WSiGe (Pmmn), (010) face, 4.0 Å film by DFT-r2SCAN => density of electronic states g(E) within roughly 0.2 eV on either side of the Fermi level 1.043 states/eV per atom
In$_{3}$Te$_{2}$S, nanosheet by DFT-PBEsol => electron affinity (EA) 3.9 eV
gallium-I, (010) face, 11.5 Å film by DFT (LDA) => density of electronic states g(E) within roughly 0.2 eV on either side of the Fermi level 0.558 states/eV per atom
rubidium bromide (Immm), Sr$_{\mathrm{Rb}}$, under +3% of biaxial strain in the (110) plane, 25% Sr by DFT-PBE => calculated largest E$_{g}$ near the Fermi energy 3.708 eV, calculated gap between the highest occupied and lowest unoccupied levels 0.000 eV [experimental value: undoped RbBr (Fm-3m): band gap = 7.5 eV (at an uncertain temperature)]
ordered MoSe$_{1.5}$Te$_{0.5}$ (P3m1), As$_{\mathrm{Te}}$, 1 in 4 by DFT-HSE06 (remark: doubtful) => total spin magnetic moment of the cell 0.500 μB, largest on-site spin moment 0.077 μB
cubic BaCl2 (Fm-3m), (111) surface, 17.1 Å film by PBE0@PBE => electron affinity (EA) 1.2 eV
ordered W$_{0.5}$Mo$_{0.5}$N (P-3m1), (10-10) face, 7.3 Å film by r²SCAN+D3(BJ) => density of electronic states g(E) within roughly 0.2 eV on either side of the Fermi level 0.355 states/eV per atom
ordered CdSe$_{0.5}$S$_{0.25}$Te$_{0.25}$ (Pm) by PET-OMat-S (machine-learned potential) => transverse sound velocity v$_{t}$ of the polycrystalline aggregate 1.715 km/s, Debye temperature from elastic constants 183.8 K
HgGeBr$_{5}$Cl, nanosheet by PBE+D3 => calculated electronic band gap 1.5 eV
LiAlPI (R3m), (11-20) surface, 6.3 Å film by DFT (LDA) (remark: doubtful: the cells may differ in a second way, such as a distortion that only some of them made, so their differences needn't come from the stated change) => VBM depth below vacuum 5.0 eV
orthorhombic palladium disulfide, nanosheet, 1 layer by rVV10 => calculated electronic band gap 1.2 eV [experimental value: bulk PdS2 (Pbca): band gap = 0.8 eV (powder, upper end of quoted experimental range 0.7-0.8 eV)]
2H-CuGaO2 (P63/mmc), neutral Cu vacancy, under -1% of biaxial strain in the (0001) plane, 32-atom cell, from the pure elements by WC => formation enthalpy 1.3 eV
Ni6SiSe2 (I4mm), (100) surface, 5.3 Å film by DFT-PBE (remark: doubtful: it includes the strain energy of another functional's geometry) => surface energy 1.4 J m-2
L12 hafnium trialuminide, (111) face, 16.4 Å film by DFT-r2SCAN => density of electronic states g(E) within roughly 0.2 eV on either side of the Fermi level 0.354 states/eV per atom
Mg$_{5}$ZnO$_{6}$ (C2/m), (100) face, 9.0 Å film by DFT-PBE => electron affinity (EA) 2.8 eV
L12 Ag3In (Pm-3m) by PBEsol+D3(BJ) (remark: doubtful: the k-mesh, or the interpolation on it, may be too coarse) => density of electronic states g(E) within roughly 0.4 eV on either side of the Fermi level 0.301 states/eV per atom